crystal	symmetry	case	lab value	method	remark	result
CuGaOSe	P3m1	on the lattice of CuGaOTe	-	GGA-PBE	-	density of states within about 0.2 eV of the Fermi level 0.458 states/eV per atom
cubic LiCo3C	Pm-3m	moments aligned ferromagnetically	-	DFT-LDA	-	net moment 0.39 μB per atom
rock-salt PbSe	Fm-3m	+1% biaxial strain in the (001) plane	-	PBE+rVV10L	-	lowest optical phonon at the zone centre (negative if imaginary) 30.81 cm⁻¹
Mo2CoPdSi2	R-3m	on the lattice of Mo2CoNiSi2	-	GGA-PBEsol	-	density of states within about 0.2 eV of the Fermi level 0.714 states/eV per atom
rhombohedral Co3PdSb8	R-3	-	-	GGA-PBE	-	lattice constant a 9.111 Å; lattice constant c 10.61 Å
AlCu	P-6m2	+0.8% biaxial strain in the (0001) plane	-	PBEsol+D3(BJ)-ATM	-	lowest optical phonon at the zone centre (negative if imaginary) 187.8 cm⁻¹
trigonal ZrSnS3Se	P3m1	(0001) in-plane biaxial strain of +1.5%, no out-of-plane cell relaxation	-	r²SCAN+D3(BJ)	-	hole mass (harmonic mean over directions) 0.357 m_e; energy relative to the unstrained cell 5.074 meV/atom; mean in-plane stress, positive in tension 2.288 GPa
trigonal AlBiO4	P3_221	-	-	GGA-PBEsol	-	lattice constant a 5.128 Å; lattice constant c 12.11 Å; density 5.415 g/cm³; mean distance to the nearest neighbour 1.808 Å; shortest distance from Bi to another atom 1.997 Å
tetragonal Li4ZrTiSi2O10	P4mm	under biaxial strain of -1.2% in the (001) plane	-	PW91+U	-	hole mass (harmonic mean over directions) 1.590 m_e
orthorhombic germanium(II) sulfide	-	uniaxial strain ε = +2% along [010]	unstrained GeS (orthorhombic layered, Pnma): band gap 1.69 eV (80 K, optical absorption)	HSE06@PBE	-	calculated band gap 1.66 eV
K3ClBr2	P-6m2	on the lattice of Tl3ClBr2	-	GGA-PBE	-	calculated band gap 4.44 eV
orthorhombic perovskite barium lead oxide	-	initial structure: Imma	-	r²SCAN	-	calculated smallest direct gap 0.409 eV
hexagonal HgCdS2	P6_3mc	[0001], [11-20] shear strain component = +2.25%	-	B3PW91	-	calculated smallest direct gap 1.337 eV
monoclinic Mn2Rh2SbPb3	Pm	-	-	r²SCAN	-	net moment 0.00 μB per atom
monoclinic Ti4GeSi7	C2	-	-	r²SCAN	-	density of states within about 0.4 eV of the Fermi level 0.324 states/eV per atom
tetragonal WAl4	I4/m	-	-	GGA-PBE	-	density of states within about 0.2 eV of the Fermi level 0.515 states/eV per atom
ScSbTe3	-	nanosheet	-	GGA-PBEsol	doubtful	electron affinity 3.49 eV
trigonal Ge2V2Te5	P-3m1	-	-	DFT-LDA	doubtful: it includes the strain energy of another functional's geometry	energy of formation 0.02 eV per atom
trigonal InGaSe2	P3m1	uniaxial strain ε = -1.5% along [11-20]	-	PET-MAD-S 1.6+D3(BJ) (machine-learned potential)	-	volume 26.5 Å³ per atom
tetragonal Hg2GeSe4	I-4	under biaxial strain of +1.5% in the (100) plane	unstrained Hg2GeSe4 (I-4): volume 25.93 Å³/atom (diffraction)	DFT-LDA	-	volume 25.5 Å³ per atom
monoclinic CuTe2Cl	P2_1/c	-	-	PBE+D3(BJ)	-	mean distance from the Cl site to its 2 nearest neighbours 2.348 Å
hexagonal HfNbN2	P-6m2	-	-	SevenNet-0 (machine-learned potential)	-	bulk modulus 292 GPa
trigonal InBNSb	P3m1	under biaxial strain of -1.2% in the (0001) plane	-	r²SCAN	-	lattice constant a 3.577 Å; lattice constant c 6.153 Å; density 6.366 g/cm³; mean distance to the nearest neighbour 1.891 Å; shortest distance from Sb to its first shell of neighbours 2.288 Å; longest distance from Sb to its first shell of neighbours 2.288 Å
LaVAs2Cl2	Pm	-	-	PBE+D3(BJ)	-	volume 24.2 Å³ per atom